| Formula | Symmetry | Case | Method | Remark | Result | measured |
|---|---|---|---|---|---|---|
| Co5PdAl6 | Cmmm | +1% uniaxial strain along [010] | r2SCAN meta-GGA | - | average DOS within approximately ±0.4 eV of the Fermi level 0.381 states/eV per atom; spin polarization around the Fermi energy 38.27 %; maximum spin magnetic moment on a single atom 0.704 μB | - |
| SrHfSn2O6 | F-43m, #216 | - | r2SCAN meta-GGA | - | atomic volume 13.7 Å^3/atom | - |
| bcc Mo | - | -1.2% uniaxial strain along [001] | spline MEAM (force field) | - | atomic volume 15.8 Å^3/atom | unstrained Mo (Im-3m): volume 15.57 Å³/atom (diffraction) |
| C18H12CuS12 | P-1, #2 | +0.75% biaxial strain in the (010) plane | HSE06+D3(BJ) | - | atomic volume 12.3 Å^3/atom | unstrained C18H12CuS12 (P-1): volume 12.90 Å³/atom (293 K, diffraction) |
| AgZr3C2 | P63/mmc, #194 | on the lattice of CdZr3C2 | r2SCAN meta-GGA | - | average DOS within approximately ±0.4 eV of the Fermi level 0.509 states/eV per atom | - |
| KBe2BO3F2 | R32, #155 | started as R32 | GGA-PBEsol | - | E_f -2.88 eV/atom | - |
| Sn3Se4Te2 | P-6m2, #187 | - | HSE06+D3(BJ) | doubtful | average DOS within approximately ±0.2 eV of the Fermi level 0.338 states/eV per atom | - |
| BaSrCa2S8 | P422, #89 | - | GGA-PBEsol | - | atomic volume 22.4 Å^3/atom | - |
| C8H6N2O2Se4 | P-1, #2 | at 1.5 GPa | HSE06+D3(BJ) | doubtful | electron band mass 0.56 mₑ | - |
| Zr2N2Te | P-3m1, #164 | - | PET-OMAD-S (machine-learned potential) | - | atomic volume 16.4 Å^3/atom | - |
| C6H10Br2HgN2S4 | P-1, #2 | - | PET-MAD-S 1.6+D3(BJ) (machine-learned potential) | - | atomic volume 14.0 Å^3/atom | volume 14.02 Å³/atom (293 K, diffraction) |
| LiNbO3-type MgTiO3 | R3c, #161 | +0.75% uniaxial strain along [1-100] | HSE06 hybrid DFT | - | theoretical energy gap 5.16 eV | unstrained MgTiO3 (R-3): band gap 3.7 eV (298 K) |
| In2Cu2BiSb | P-4m2, #115 | at 4 GPa | GGA-PBEsol | - | atomic volume 21.3 Å^3/atom | - |
| KGaOTe | Pmm2, #25 | - | r2SCAN meta-GGA | - | ρ_calc 4.078 g/cm^3; mean distance to the closest neighbouring atom 2.321 Å; unit-cell edge length a 3.215 Å; lattice parameter b 4.959 Å; cell length c 6.447 Å; mean Te-site bond distance (CN = 2) 2.749 Å | - |
| TaPt2Ni | I4/mmm | - | rev-vdW-DF2 | - | atomic volume 14.6 Å^3/atom | - |
| AgZn5 | Cmmm, #65 | -1.5% uniaxial strain along [010] | r2SCAN+rVV10 | - | average DOS within approximately ±0.2 eV of the Fermi level 0.278 states/eV per atom; strain energy 1.173 meV per atom; uniaxial normal stress (compression negative) -1.553 GPa | - |
| TiBi2FeO6 | R-3 | +3% biaxial strain in the (0001) plane, other dimensions held | LDA+U | - | maximum spin magnetic moment on a single atom 3.602 μB | - |
| RhSbTe | Pmn21, #31 | - | r2SCAN meta-GGA | - | average DOS within approximately ±0.2 eV of the Fermi level 0.141 states/eV per atom | - |
| TiPtSi | P-62m, #189 | - | LAK | - | E_f -0.98 eV/atom | - |
| K2CrSiO5 | Pmmn, #59 | - | PBE+U | - | maximum spin magnetic moment on a single atom 2.120 μB | - |
| MnV5B8 | C2 | -1.5% biaxial strain in the (100) plane | GGA-PBEsol | - | atomic volume 8.0 Å^3/atom | - |
| HfMnIr2Co2Al2 | P-4m2, #115 | - | GGA-PBEsol | - | atomic volume 13.4 Å^3/atom | - |
| AgHf2N3 | P-3m1, #164 | - | r2SCAN meta-GGA | - | theoretical energy gap 2.21 eV | - |
| CoPt2Ni3Si6 | P4mm, #99 | - | MACE-MPA-0 (machine-learned potential) | - | elastic constant C44 86.82 GPa; Poisson's ratio from the Hill-averaged bulk and shear moduli 0.335 | - |
| Zr4C2SbS | P-6m2, #187 | - | r2SCAN meta-GGA | - | E_f -1.27 eV/atom | - |
| BaMg2Au3 | P4/mmm | - | HSE06 hybrid DFT | - | theoretical energy gap 0.00 eV | - |
| La3Pb7 | Cmmm, #65 | - | PET-OMat-S (machine-learned potential) | - | atomic volume 31.5 Å^3/atom | - |
| TeS | P63/mmc | - | WC | - | average DOS within approximately ±0.2 eV of the Fermi level 0.585 states/eV per atom; average v_F 7.771 10⁵ m/s | - |
| Hg4PbSe4Te | Imm2, #44 | - | HSEsol | - | theoretical energy gap 0.39 eV | - |
| Cd2Cu2PAs | P-6m2, #187 | on the lattice of Ca2Cu2PAs | GGA-PBEsol | - | theoretical energy gap 0.00 eV | - |
| Sr2N | R-3m, #166 | on the lattice of Ca2N | r2SCAN+D3(BJ) | - | lowest optical-branch frequency at the BZ center (negative for an imaginary mode) 117.4 cm⁻¹ | - |
| Na2BaBe2F8 | R-3m | - | HSE06 hybrid DFT | - | theoretical smallest direct gap 9.159 eV | - |